Simulation summary

We ran r2SCAN+rVV10 on Pb2LuSbO6 (R3) and found that its E_form is -2.1 eV/atom.
We ran r2SCAN+U on Ba4Fe2O7 (C2/m) and found that its E_form is -2.5 eV/atom.
We ran HSEsol on magnesium tetraphosphide (P2_1/c) and found that its E_form is -0.4 eV/atom.
We ran DFT (r2SCAN) on ZnBe2CrN4 (Pc) and found that its E_form is -0.6 eV/atom.
We ran DFT (r2SCAN) on HfBe2 (P63/mmc) (no spin) and found that its E_form is -0.1 eV/atom.
We ran DFT (r2SCAN) on Ni2AlGeSi2 (R3m) and found that its E_form is -0.4 eV/atom.
We ran DFT (r2SCAN) on Li6Dy4S9 (P3m1) and found that its E_form is -2.0 eV/atom.
We ran DFT (r2SCAN) on Ca2LaOsO6 (Pc) and found that its E_form is -2.7 eV/atom.
We ran DFT (PBE) on quicksilver (Fd-3m) and found that its E_form is 0.0 eV/atom.
We ran DFT (r2SCAN) on ZrBe2Si2 (P4/mmm) (NSP calculation) and found that its E_form is -0.2 eV/atom.
We ran r2SCAN+U on alpha-calcium chromite and found that its E_form is -2.7 eV/atom. When CaCr2O4 (Pnma) is measured, the formation enthalpy is -1830 kJ/mol (298 K, thermochemical tables).
We ran DFT (r2SCAN) on Rb2CuF5 (P4/mmm) and found that its E_form is -2.4 eV/atom.
We ran r2SCAN+rVV10 on Na4SnSe4 (P-421c) and found that its E_form is -1.1 eV/atom.
When LiH2PO4·H2O (P1) is calculated with r2SCAN+D4, the E_form is -1.7 eV/atom.
When Cd2Mn3O8 (C2/m) is calculated with DFT (r2SCAN), the E_form is -1.8 eV/atom.
We ran r2SCANh on Lu2TiWO8 (P2) and found that its E_form is -3.3 eV/atom.
When infinite-layer SrFeO2 (P4/mmm) is calculated with r2SCAN+U, the E_form is -2.3 eV/atom.
When Tl2MnF6 (Fm-3m) is calculated with r2SCAN+U, the E_form is -2.4 eV/atom.
We ran DFT (r2SCAN) on magnesium tetrahydridoborate (P4_2nm) and found that its E_form is -0.2 eV/atom.
When Ga2O3 (Pbcn) (no spin) is calculated with r2SCAN+U, the E_form is -2.1 eV/atom. Experiment gives Ga2O3 (C2/m) a formation enthalpy of -1089 kJ/mol (298.15 K).
When MgSO3·6H2O (R3) is calculated with r2SCAN+rVV10, the E_form is -1.3 eV/atom. As measured, MgSO3·6H2O (R3) has a formation enthalpy of -2817.5 kJ/mol for MgSO3(H2O)6, or -1.2696 eV/atom (hexagonal, 298 K).
When LaMg3As3 (R3m) is calculated with r2SCAN+rVV10, the E_form is -1.1 eV/atom.
We ran DFT (r2SCAN) on Yb3CdIn2 (P-3m1) and found that its E_form is -0.6 eV/atom.
We ran hybrid DFT (HSE06) on beta-Dy2B4O9 and found that its E_form is -3.0 eV/atom.
We ran r2SCAN+rVV10 on CsRb2AuBr4 (I4/mmm) and found that its E_form is -1.4 eV/atom.
We ran LAK on RbNaZn2P2 (P-3m1) and found that its E_form is -0.6 eV/atom.
When CsRb2Au(N3)2 (P4/nbm) is calculated with r2SCAN+rVV10, the E_form is -0.2 eV/atom.
We ran vdW-DF3-opt2 on Hg2HfI6 (P1) and found that its E_form is -0.5 eV/atom.
When KCu2ZnH5 (I4/mcm) is calculated with DFT (r2SCAN), the E_form is 0.1 eV/atom.
We ran DFT (r2SCAN) on Hf6OsSb2 (P-62m) and found that its E_form is -0.5 eV/atom.
When Na2SnS3 (Cc) is calculated with DFT (r2SCAN), the E_form is -1.0 eV/atom.
When ThPt2Si (Pnma) is calculated with DFT (r2SCAN), the E_form is -1.1 eV/atom.